* hexagonal ordered Hf0.5Ti0.5N [P-6m2, hexagonal], on the lattice of HfZrN2: PBEsol average nearest-neighbour interatomic distance 2.253 Å, mean bond length between the Ti site and its 6 nearest neighbours 2.243 Å
* ZrHf3O8 [I-42d]: PBE E − E(P-4m2 ordering) 0.346 meV atom⁻¹, orientationally averaged effective hole mass (harmonic average) 1.914 m0
* TlInNP [R3m], at 1.5 GPa: r2SCAN+SOC electronic DOS g(E_F) 0.155 states/eV per atom
* tetragonal FePt2Ni9 [P4/mmm, tetragonal], -1% uniaxial strain along [001]: PBE mean lateral strain ε_lat 0.380 %
* Lu2GaAlS5O [Cm]: MACE-MPA-0 (machine-learned potential) mean atomic volume 19.9 Å3/atom
* tetragonal ordered InP0.2As0.8 [I-4m2, tetragonal], +3% uniaxial strain along [110]: GFN1-xTB (tight binding) mean atomic volume 27.9 Å3/atom
* hexagonal CaAl2 [P6/mmm, hexagonal], started as P6/mmm: PBE (remark: without LO-TO splitting) ω_max(Γ) 343 cm-1
* rhombohedral ordered Mg0.2Zn0.8S0.8Se0.2 [R3m, rhombohedral], +4.5% uniaxial strain along [0001]: PBE mean atomic volume 21.9 Å3/atom
* rhombohedral Li2TaSbO6 [R-3, rhombohedral]: PBE orientationally averaged effective hole mass (harmonic average) 2.041 m0
* MgZn3S4 [Pmm2]: HSE06@PBE calculated E_g 3.39 eV [experiment: Zn0.75Mg0.25S (alloy, P63mc): band gap = 3.95 eV (film, 300 K, optical transmission)]
* BC8 elemental tin: r2SCAN mean atomic volume 32.2 Å3/atom [experiment: Sn (I41/amd): volume = 27.05 Å³/atom (diffraction)]
* CoFe [R-3m]: PBE magnetic moment per atom 1.96 μB per atom [experiment: CoFe (Pm-3m): saturation moment per atom = 2.42 μB (ordered alloy)]
* tetragonal TaTiN2 [P4/mmm, tetragonal], +2.4% biaxial strain in the (001) plane, other dimensions held: CHGNet 0.3.0 (machine-learned potential) strain energy E_s 17.87 meV atom⁻¹, mean in-plane stress σ_∥ (positive = tensile) 11.62 GPa
* ordered SnS0.5Se1.5, 2D sheet, on the lattice of Mo2SSe3: r2SCAN (remark: doubtful) density of states N(E) averaged over approximately E_F ± 0.2 eV 0.312 states/eV per atom
* Cs2PdF6 [Fm-3m], +2% uniaxial strain along [111], other dimensions held: r2SCAN stress along the uniaxial loading direction (positive for tension) 0.518 GPa
* Mn2AlB2 MAB phase [Cmmm]: PBE density of states N(E) averaged over approximately E_F ± 0.2 eV 0.507 states/eV per atom, spin polarisation near the Fermi level 30.58 %, largest on-site spin moment 0.413 μ_B [experiment: ordered moment = 0.71 μB (for Mn, at 1.6 K, by neutron diffraction)]